Formula, Space group, Method, Remark, Longitudinal speed of sound in a polycrystal [km/s], Transverse speed of sound in a polycrystal [km/s], Elastic Debye temperature [K], expt.
PtGe, F-43m, PET-OMAD-S (machine-learned potential), -, 3.316, 0.379, 46.63, "PtGe (orthorhombic MnP-type, Pnma): Debye temperature = 274 K (ceramic, calorimetric, low-temperature specific heat fit below 6 K)"
NiMo3, "Pm-3m, cubic", EAM (force field), -, 4.000, 1.814, 242.6, -
Cu2O, Pn-3m, PET-OMAD-S (machine-learned potential), -, 4.537, 0.788, 115.5, "longitudinal speed of sound = 4.5 km/s (single crystal), Debye temperature = 188 K (cuprite, 298 K)"
rock-salt SnAs, Fm-3m, PET-MAD-S 1.6 (machine-learned potential), -, 4.170, 2.317, 266.7, Debye temperature = 235 K (calorimetric)
PdLi, "R-3m, rhombohedral", WC, -, 4.443, 2.231, 312.5, -
cubic PbRbI3, -, PET-MAD-S 1.6 (machine-learned potential), -, 2.395, 1.217, 109.8, -
ordered Si0.5Ge0.5, "P6_3/mmc, hexagonal", DFT (LDA), -, 5.136, 2.530, 326.6, -
trigonal Se, P3121, DFT-PBE, doubtful, 2.117, 1.263, 135.6, "longitudinal speed of sound = 3350 m/s (293 K), Debye temperature = 150 K (hexagonal, low-temperature value); Se (amorphous): transverse speed of sound = 0.96 km/s (290 K)"